{"compound": "rhombohedral silver aluminum telluride", "space_group": "R-3m", "method": "DFT (PBEsol)", "elastic Debye temperature [K]": 226.6}
{"compound": "hexagonal lithium fluoride", "space_group": "P63/mmc", "method": "DFT (PBEsol)", "volume [Å³/atom]": 9, "experiment": "LiF (Fm-3m): volume = 8.17 Å³/atom (diffraction)"}
{"compound": "Ba2CN2O", "space_group": "R-3m", "system": "on the lattice of Sr2CN2O", "method": "r2SCAN50", "calculated smallest direct gap [eV]": 6.583}
{"compound": "triclinic As2OS2", "space_group": "P1", "method": "HSE06+D3(BJ)", "bulk modulus [GPa]": 21}
{"compound": "MgGeSe2", "space_group": "P-3m1", "method": "SCAN", "calculated smallest direct gap [eV]": 1.073}
{"compound": "KAgB2O4", "space_group": "Cm", "method": "DFT (PBEsol)", "elastic Debye temperature [K]": 292.4}
{"compound": "monoclinic BaCuBSe3", "space_group": "C2/m", "system": "under 6 GPa pressure", "method": "HSE06 hybrid DFT", "volume [Å³/atom]": 22}
{"compound": "Sr3Sc2O6", "space_group": "I4/mmm", "method": "PET-MAD-S 1.6+D3(BJ) (machine-learned potential)", "remark": "without LO-TO splitting", "highest zone-center phonon [cm-1]": 668}